Computed values

| Formula | Space group | System | Theory | Result | measured |
|---|---|---|---|---|---|
| face-centered cubic Cu | - | - | LDA | volume 10.9 Å³ per atom | volume = 11.81 Å³/atom (diffraction) |
| LiAgCo₂O₄ | C2/m | - | PBEsol | volume 9.3 Å³ per atom | - |
| CdZnTe₂ | R3m | - | HSE06@PBE | computed smallest direct gap 1.705 eV | - |
| TiMoRu₃Ir₃ | P4mm | - | MACE-MPA-0 (machine-learned potential) | shear modulus (Hill average) 159.7 GPa; Young's modulus (Hill average) 406.9 GPa; elastic constant C11 476.2 GPa; elastic constant C12 211.9 GPa; elastic constant C13 215.6 GPa; elastic constant C33 457.1 GPa | - |
| GeTiO₄ | P2₁ | - | SevenNet-0 (machine-learned potential) | volume 21.4 Å³ per atom | - |
| AuCuSn₈ | C222 | - | PBE | lattice constant b 11.72 Å | - |
| Ni₂PAs | C2/m | ε_biax = +0.8% in the (100) plane | PBEsol | volume 13.1 Å³ per atom | - |
| MgZnO₂ | Cm | under uniaxial strain of -2.4% in the [010] direction | SevenNet-0 (machine-learned potential) | energy relative to the unstrained cell 2.748 meV/atom; uniaxial stress, positive in tension -3.009 GPa | - |
| NaLiMg₂F₆ | Amm2 | - | PET-OMat-S+D3(BJ) (machine-learned potential) | volume 10.6 Å³ per atom | - |
| GaBNP | P3m1 | - | r²SCAN+rVV10 | lattice constant a 2.574 Å; lattice constant c 9.190 Å; density 3.952 g/cm³; mean distance to the nearest neighbour 2.030 Å; shortest distance from Ga to its first shell of neighbours 2.574 Å; longest distance from Ga to its first shell of neighbours 2.749 Å | - |
| In₂Ga₂SeTe₃ | Fmm2 | ε_biax = -1.5% in the (001) plane | PET-OMAD-S+D3(BJ) (machine-learned potential) | energy relative to the unstrained cell 3.262 meV/atom; mean in-plane stress, positive in tension -1.390 GPa | - |
| MgHgS₂ | R3m | ε_biax = +3% in the (0001) plane | LDA | volume 23.9 Å³ per atom | - |